Calculated properties

| Crystal | Symmetry | Case | Theory | Remark | Result | experimental value |
|---|---|---|---|---|---|---|
| Pt₇In₃ | No. 12 | - | DFT-PBEsol | - | mean atomic volume 16 Å3/atom | - |
| Na₂SrBe₂F₈ | No. 166 | - | DFT-HSE06 | - | formation energy -3.4 eV atom⁻¹ | - |
| Pd₅S₅O₃ | No. 8 | - | MS1 | doubtful: it includes the strain energy of another functional's geometry | formation energy -0.2 eV atom⁻¹ | - |
| Cu₂CdSiSe₄ | No. 121 | in the Cu₂CdGeSe₄ lattice | PBE0 | - | strong optical absorption onset E_onset at 10 μm⁻¹ 3.125 eV; reflectivity at 589 nm 24.12 %; refractive index at 589 nm 2.926; 589 nm extinction coefficient 0.107; refractive index at 193 nm 2.482; 193 nm extinction coefficient 1.399 | - |
| YLu₂TaO₇ | No. 63 | - | DFT-PBEsol | - | calculated energy gap 3.2 eV | - |
| Pd₅Cu₃ | No. 123 | - | DFT (LDA) | - | mean density of states in a window of roughly ±0.2 eV centred on E_F 1.153 states/eV per atom | - |
| Mn₁₄FeAl | No. 38 | - | DFT-r2SCAN | - | mean density of states in a window of roughly ±0.4 eV centred on E_F 0.718 states/eV per atom; spin polarisation in the vicinity of the Fermi level -44.68 %; largest on-site spin moment 3.794 Bohr magnetons | - |
| Sc₃O₄Br | No. 123 | - | DFT-r2SCAN | - | formation energy -3.4 eV atom⁻¹ | - |
| C₆H₆BrNO | No. 4 | - | r2SCAN+D3(BJ) | - | mean atomic volume 10 Å3/atom | volume 11.13 Å³/atom (293 K, diffraction) |
| Co₃Ga₂B₂ | No. 65 | - | MACE-MPA-0 (machine-learned potential) | - | mean atomic volume 10 Å3/atom | - |
| V₃B₄ | No. 71 | +4.5% shear deformation between [001] and [010] | AM05 | - | calculated energy gap 0.0 eV | - |
| PtRuF₆ | No. 149 | in the NiRuF₆ lattice | DFT-r2SCAN | - | largest on-site spin moment 0.798 Bohr magnetons | - |
| Mg₂Zn₂S₂TeSe | No. 6 | in the Mg₂Cd₂S₂TeSe lattice | HSE06+BSE | - | median optical excitation energy 4.885 eV | - |
| Sr₄Rh₂Au₂CN | No. 139 | - | DFT-HSE06 | - | formation energy -0.5 eV atom⁻¹ | - |
| MgV₂O₅ | No. 63 | +3.38% shear deformation between [001] and [100] | DFT-HSE06 | - | largest on-site spin moment 1.029 Bohr magnetons | - |
| C₁₀H₈As₃O₆Ta | No. 5 | - | r2SCAN+D3(BJ)-ATM | - | electron effective mass 1.13 m_e | - |